Simulation summary

In the lab, CrB2 (P6/mmm) shows an ordered moment of 0.5 μB (for Cr, in a cycloidal order, by neutron scattering, on a very thin sample). We ran SOGGA on AlB2-type CrB2 (P6/mmm) and found that its mean density of states in a window of roughly ±0.2 eV centred on E_F is 0.845 states/eV per atom, its avg. Fermi velocity v_F is 2.815 10⁵ m/s, its spin polarization near E_F is 50.83 % and its maximum local spin moment is 0.433 μ_B.
We ran r2SCAN on CoZn (Pm3̄m) and found that its mean density of states in a window of roughly ±0.2 eV centred on E_F is 1.561 states/eV per atom, its avg. Fermi velocity v_F is 2.534 10⁵ m/s and its spin polarization near E_F is -72.52 %.
As measured, Ni0.5Pt0.5 (alloy, Fm-3m) has an ordered moment of 0.28 μB (for Ni, magnetic diffuse neutron scattering). We ran TPSS on L10 NiPt (P4/mmm) and found that its mean density of states in a window of roughly ±0.2 eV centred on E_F is 1.282 states/eV per atom, its avg. Fermi velocity v_F is 3.478 10⁵ m/s, its spin polarization near E_F is -52.07 % and its maximum local spin moment is 0.724 μ_B.
We ran PBEsol on In₃AlN₂As₂ (Cm) (on the lattice of Ga3AlN2As2) and found that its mean density of states in a window of roughly ±0.2 eV centred on E_F is 0.282 states/eV per atom.
When NbTaC2 (R-3m) is calculated with r2SCAN+SOC, the mean density of states in a window of roughly ±0.2 eV centred on E_F is 0.330 states/eV per atom and the avg. Fermi velocity v_F is 7.631 10⁵ m/s.
When BaSr₂GaO (P4/mmm) is calculated with revTPSS, the mean density of states in a window of roughly ±0.2 eV centred on E_F is 0.808 states/eV per atom.
When Hf₂CSb (P6₃/mmc) is calculated with BLYP, the mean density of states in a window of roughly ±0.2 eV centred on E_F is 0.509 states/eV per atom.
When Ni₂GaSi (P6₃/mmc) is calculated with SCAN, the mean density of states in a window of roughly ±0.2 eV centred on E_F is 0.295 states/eV per atom.
We ran M06-SX on NiGaSn (F4̄3m) and found that its mean density of states in a window of roughly ±0.2 eV centred on E_F is 0.231 states/eV per atom and its avg. Fermi velocity v_F is 14.09 10⁵ m/s.
When WMnNiAl (F-43m) (+1.5% shear strain between [001] and [110]) is calculated with r2SCAN, the mean density of states in a window of roughly ±0.2 eV centred on E_F is 1.062 states/eV per atom, the avg. Fermi velocity v_F is 2.665 10⁵ m/s, the energy difference ΔE with respect to the unstrained lattice is 1.157 meV/atom and the shearing stress is 1.961 GPa.
When Nb2Fe (P-3m1) (at 2.5 GPa) is calculated with r2SCAN, the mean density of states in a window of roughly ±0.2 eV centred on E_F is 0.505 states/eV per atom.
We ran PBEsol on HfIrRhIn (I4̄m2) and found that its mean density of states in a window of roughly ±0.2 eV centred on E_F is 0.248 states/eV per atom, its avg. Fermi velocity v_F is 7.660 10⁵ m/s, its VRH shear modulus G is 94.39 GPa, its E_VRH is 246.0 GPa, its second-order elastic constant C11 is 297.6 GPa and its second-order elastic constant C12 is 148.0 GPa.
We ran r2SCAN on LaY₃ (P6̄m2) (on the lattice of LaSc3) and found that its mean density of states in a window of roughly ±0.2 eV centred on E_F is 1.481 states/eV per atom, its avg. Fermi velocity v_F is 2.670 10⁵ m/s, its direction-averaged ω_p is 3.640 eV, its Drude ħω_p (ab-plane component) is 3.414 eV, its c-axis Drude plasma frequency is 4.056 eV and its ρ × λ (directional average) is 12.67 10⁻¹⁶ Ω m².
We ran rVV10 on SrAu₂MgGe (Imm2) and found that its mean density of states in a window of roughly ±0.2 eV centred on E_F is 0.489 states/eV per atom.
We ran r2SCAN on RuNiCuAl2 (I4mm) (+1.2% uniaxial strain along [110]) and found that its mean density of states in a window of roughly ±0.2 eV centred on E_F is 0.425 states/eV per atom, its direction-averaged ω_p is 5.174 eV, its ρ × λ (directional average) is 10.48 10⁻¹⁶ Ω m², its energy difference ΔE with respect to the unstrained lattice is 1.469 meV/atom and its uniaxial stress (tension positive) is 3.022 GPa.
We ran HSE06 on K₃ZnF₆ (P1̄) (+3% biaxial strain in the (001) plane, other dimensions held) (remark: doubtful: a missing or small moment may come from starting with too little spin, or none) and found that its mean density of states in a window of roughly ±0.2 eV centred on E_F is 0.568 states/eV per atom.
When HfPt (P2₁/m) is calculated with HSE06, the mean density of states in a window of roughly ±0.2 eV centred on E_F is 0.401 states/eV per atom and the avg. Fermi velocity v_F is 4.379 10⁵ m/s.
When TaCo₂B₂ (I4/mmm) (-0.75% biaxial strain in the (110) plane) is calculated with PBEsol, the mean density of states in a window of roughly ±0.2 eV centred on E_F is 0.579 states/eV per atom, the energy difference ΔE with respect to the unstrained lattice is 2.340 meV/atom and the average in-plane stress (σ_xx + σ_yy)/2 (tensile > 0) is -5.510 GPa.
When Zr₄GeC₂S (P6̄m2) is calculated with LDA, the mean density of states in a window of roughly ±0.2 eV centred on E_F is 0.333 states/eV per atom.
We ran r2SCAN+rVV10 on HfRuP (P6̄2m) (remark: doubtful: the average over energy may be far from the value at the Fermi level itself, and can even change the other way) and found that its mean density of states in a window of roughly ±0.2 eV centred on E_F is 0.570 states/eV per atom.
When BaSrNb₂O₆ (Fm3̄m) (at 5 GPa) is calculated with HSE06, the mean density of states in a window of roughly ±0.2 eV centred on E_F is 0.199 states/eV per atom.
When MgZrAg (P4/nmm) is calculated with PBEsol, the mean density of states in a window of roughly ±0.2 eV centred on E_F is 0.398 states/eV per atom, the direction-averaged ω_p is 4.773 eV, the Drude ħω_p (ab-plane component) is 4.987 eV, the c-axis Drude plasma frequency is 4.312 eV, the ρ × λ (directional average) is 15.75 10⁻¹⁶ Ω m² and the product of resistivity and electron mean free path in the ab plane is 15.05 10⁻¹⁶ Ω m².
We ran r2SCAN on RuAg (Pm3̄m) and found that its mean density of states in a window of roughly ±0.2 eV centred on E_F is 1.511 states/eV per atom and its avg. Fermi velocity v_F is 3.640 10⁵ m/s.
We ran LDA on HfTaZn₂ (P4/mmm) and found that its mean density of states in a window of roughly ±0.2 eV centred on E_F is 0.651 states/eV per atom and its avg. Fermi velocity v_F is 4.093 10⁵ m/s.
When Nb₅Cr (Cmmm) (-3.6% biaxial strain in the (010) plane) is calculated with HSE06, the mean density of states in a window of roughly ±0.2 eV centred on E_F is 0.878 states/eV per atom, the energy difference ΔE with respect to the unstrained lattice is 14.09 meV/atom and the average in-plane stress (σ_xx + σ_yy)/2 (tensile > 0) is -3.085 GPa.
When MgAgPtZn (F4̄3m) is calculated with PBEsol, the mean density of states in a window of roughly ±0.2 eV centred on E_F is 0.311 states/eV per atom, the avg. Fermi velocity v_F is 10.64 10⁵ m/s, the VRH shear modulus G is 28.75 GPa, the E_VRH is 80.12 GPa, the second-order elastic constant C11 is 132.1 GPa and the second-order elastic constant C12 is 121.8 GPa.
When TiMoRu₃Ir₃ (P4mm) is calculated with rVV10, the mean density of states in a window of roughly ±0.2 eV centred on E_F is 0.884 states/eV per atom.
When BaPt₄In (F4̄3m) is calculated with PBEsol, the mean density of states in a window of roughly ±0.2 eV centred on E_F is 0.308 states/eV per atom, the VRH shear modulus G is 46.82 GPa, the E_VRH is 127.0 GPa, the second-order elastic constant C11 is 201.0 GPa, the second-order elastic constant C12 is 119.4 GPa and the second-order elastic constant C44 is 51.32 GPa.
When InPb (P4/mmm) is calculated with PBEsol, the mean density of states in a window of roughly ±0.2 eV centred on E_F is 0.496 states/eV per atom and the avg. Fermi velocity v_F is 12.50 10⁵ m/s.
We ran rVV10 on Ti₂SSeTe₂ (P3m1) (-2.4% biaxial strain in the (0001) plane) and found that its mean density of states in a window of roughly ±0.2 eV centred on E_F is 0.506 states/eV per atom, its energy difference ΔE with respect to the unstrained lattice is 10.25 meV/atom and its average in-plane stress (σ_xx + σ_yy)/2 (tensile > 0) is -2.755 GPa.
We ran BEEF-vdW on CsCdBi (P4/nmm) (+1.8% shear strain between [100] and [001]) and found that its mean density of states in a window of roughly ±0.2 eV centred on E_F is 0.138 states/eV per atom.
We ran AM05 on HfS (P6₃/mmc) (on the lattice of TiS) and found that its mean density of states in a window of roughly ±0.2 eV centred on E_F is 0.343 states/eV per atom and its avg. Fermi velocity v_F is 5.004 10⁵ m/s.